First-principles data

With PBEsol, we obtain for 4H-SiC in P63mc (-1% biaxial strain in the (11-20) plane) a computed band gap E$_g$ of 2.03 eV. In the lab, unstrained SiC (4H, P63mc) shows a band gap of 3.2 eV (scanning tunnelling spectroscopy).
With r²SCAN+SOC, we obtain for SrPdCd4 in P-6m2 (on the lattice of SrPdAg4) a near-Fermi-level density of states (DOS, window half-width ≈ 0.2 eV) of 0.496 states/eV per atom.
With r²SCAN+SOC, we obtain for Mg2Sn4S5Se in Pmm2 an average volume per atom of 23.1 Å³/atom.
With PBEsol+D3(BJ), we obtain for In$_2$AlN$_3$ in P3m1 an average volume per atom of 13.4 Å³/atom.
Calculations on Y$_3$BiS$_4$Se$_2$ in Pm with rVV10 yield a G$_H$ of 17.58 GPa, a Young's modulus E in the Hill approximation of 45.24 GPa, a max. Γ phonon freq. (computed cell) of 283.7 cm⁻¹, an alloy formation enthalpy from the R$\bar{3}$m parent compounds Bi$_2$S$_2$Se and Y$_2$S$_2$Se of 5.733 meV/atom and a VRH Poisson's ratio of 0.287.
With PBEsol+D3, we obtain for BeCd$_3$TeS$_3$ in R3m an average volume per atom of 23.0 Å³/atom.
Calculations on Ti$_3$Co$_2$PtGe$_3$ in R32 with RPA@PBEsol (remark: doubtful: it includes the strain energy of another functional's geometry) yield a formation enthalpy of -0.59 eV atom⁻¹.
Calculations on aluminum monoselenide in C2/m with r²SCAN+D3(BJ) yield a crystallographic density D$_x$ of 3.359 g/cm3, an average nearest-neighbor distance of 2.449 Å, a lattice parameter a of 10.13 Å, a cell parameter along the b axis of 3.751 Å, a lattice parameter β (conventional cell) of 105.8 ° and a shortest Al nearest-neighbor distance of 2.449 Å.